Simulation summary

| Formula | Space group | Theory | Volume per atom [Å³ per atom] | experiment |
|---|---|---|---|---|
| AgCdI₃ | Cc | DFT-PBEsol | 37 | - |
| Sc₃OsC₄ | Immm | DFT-PBEsol | 11 | volume 11.51 Å³/atom (293 K, diffraction) |